Calculated properties

L10 NiFe (space group P4/mmm, #123), pressure: 4 GPa by DFT (r2SCAN) → total magnetic moment per atom 1.73 Bohr magnetons per atom [lab value: Fe0.5Ni0.5 (alloy, Fm-3m) at ambient pressure: saturation moment per atom = 1.65 μB (magnetisation)]
HgCdSeTe (space group Pmm2, #25), (010) in-plane biaxial strain of +3% by hybrid DFT (HSE06) → computed minimum direct energy gap 0.228 eV